First-principles data

Compound; Symmetry; System; Theory; Remark; Result; expt.
hexagonal Be3Na2S4; P-6m2; +2.4% biaxial strain in the (0001) plane, other dimensions held; rSCAN; doubtful; hole mass (harmonic mean over directions) 0.797 m_e; -
Sn3STe2; P-3m1; on the lattice of Pb3STe2; GGA-PBE; -; "elastic constant C44 29.79 GPa; Poisson's ratio (Hill average) 0.215; longitudinal speed of sound in a polycrystal 3.315 km/s; transverse speed of sound in a polycrystal 1.997 km/s; elastic Debye temperature 206.1 K"; -
monoclinic GeHfN8Si3Sn; Pm; -; GGA-PBE; doubtful; hole mass (harmonic mean over directions) 1.636 m_e; -
CsCl-type LaIn; Pm-3m; -; SevenNet-0 (machine-learned potential); -; bulk modulus 45 GPa; -
trigonal N4Sn3; P31c; -; r²SCAN; doubtful; hole mass (harmonic mean over directions) 1.496 m_e; -
orthorhombic PbS4Ti; Cmmm; -; MACE-MPA-0 (machine-learned potential); -; volume 23.3 Å³ per atom; -
orthorhombic Ag2CoCu; Ama2; +1% uniaxial strain along [010]; SevenNet-l3i5 (machine-learned potential); -; volume 14.9 Å³ per atom; -
hexagonal ordered W0.5Mo0.5S2; P-6m2; -2.4% biaxial strain in the (0001) plane; GFN1-xTB (tight binding); doubtful: it relaxed to a cell whose proportions differ from the given one's by over 8%; calculated band gap 1.37 eV; unstrained W0.5Mo0.5S2 (alloy, P63/mmc): band gap = 1.4 eV (photoluminescence at ambient conditions)
cubic Ac2SnZn; Fm-3m; -; GGA-PBEsol; -; "density of states within about 0.2 eV of the Fermi level 0.866 states/eV per atom; mean Fermi velocity 3.786 10⁵ m/s"; -
PtFeNi6; Fm-3m; -0.75% biaxial strain in the (001) plane; GGA-PBEsol; -; volume 11.1 Å³ per atom; -
omega-Ta; -; -; GGA-PBE; -; "density 16.12 g/cm³; mean distance to the nearest neighbour 2.730 Å; lattice constant a 4.863 Å; lattice constant c 2.730 Å; mean distance from the Ta site to its first shell of neighbours 3.004 Å"; Ta (Im-3m): density = 16.6 g/cm³ (at STP)
trigonal ordered Ga0.5Al0.5N; P3m1; -3% biaxial strain in the (0001) plane; r²SCAN; -; hole mass (harmonic mean over directions) 0.684 m_e; -
orthorhombic Si4TaTi2Zr; Pmmm; -; optB86b-vdW; -; volume 15.7 Å³ per atom; -
monoclinic C4HfTi2W; C2/m; -; r²SCAN; -; volume 10.7 Å³ per atom; -
B2 CoAl; Pm-3m; -; GGA-PBEsol; -; "lattice constant a 2.823 Å; density 6.344 g/cm³; mean distance to the nearest neighbour 2.444 Å"; a = 2.86 Å (CsCl type), density = 6.04 g/cm³ (cubic, theoretical density)
tetragonal Cu2La2O6Sr; I4/mmm; -3% uniaxial strain along [100]; GGA-PBEsol; -; calculated band gap 0.00 eV; -